Computed values

| Formula | Symmetry | Case | Functional | Remark | Result | observed |
|---|---|---|---|---|---|---|
| AlB3N4 | P-4m2, #115 | biaxially strained by -1.5% in the (100) plane | r²SCAN | - | computed direct band gap 3.811 eV | - |
| MoTi2N3 | I4/mmm, #139 | - | r²SCAN | - | lowest Γ-point phonon frequency excluding acoustic modes (imaginary reported as negative) 51.39 cm-1 | - |
| TaRhAl2 | P4/mmm | - | PBEsol | - | direction-averaged resistivity scaling figure of merit (ρ_0λ) 10.99 10⁻¹⁶ Ω m²; basal-plane ρλ 9.712 10⁻¹⁶ Ω m²; ρ_0λ along c 14.91 10⁻¹⁶ Ω m²; ν_H 0.316; longitudinal sound speed in the polycrystalline material 5.509 km s⁻¹; polycrystalline transverse sound velocity 2.855 km s⁻¹ | - |
| Zr2VCN2 | P-3m1 | - | SevenNet-0 (machine-learned potential) | - | bulk modulus K 271 GPa | - |
| TaRuNiAl | P4mm, #99 | - | SevenNet-0 (machine-learned potential) | doubtful: it relaxed to a cell whose proportions differ from the given one's by over 8% | bulk modulus K 143 GPa | - |
| L12 ZrIr3 | Pm-3m, #221 | - | PET-OMat-S (machine-learned potential) | - | V/N 15.7 Å3/atom | volume 15.33 Å³/atom (diffraction) |
| HfSiC2 | P3m1 | +1% uniaxial strain along [1-100] | PBE | - | electron effective mass m* 0.35 m_e | - |
| cubic BAs | - | -0.75% axial strain in the [110] direction | PBEsol | - | V/N 13.6 Å3/atom | unstrained BAs (F-43m): volume 13.63 Å³/atom (diffraction) |
| rocksalt MgO | - | -0.8% axial strain in the [001] direction | rev-vdW-DF2 | - | directionally averaged hole effective mass (harmonic mean) 0.856 m_e; ΔE vs. the undeformed cell 0.491 meV atom⁻¹; tension-positive uniaxial stress -2.072 GPa | - |
| bcc Li | - | biaxially strained by -2.25% in the (111) plane | PET-OMat-S (machine-learned potential) | - | V/N 19.5 Å3/atom | unstrained Li (Im-3m): volume 21.61 Å³/atom (293 K, diffraction) |
| RhNiAl2 | P4/mmm, #123 | - | PET-OMAD-S (machine-learned potential) | - | V/N 12.5 Å3/atom | - |
| half-Heusler TiNiSi | - | at 10 gigapascals | GW (G0W0@PBE) | - | computed direct band gap 2.139 eV | - |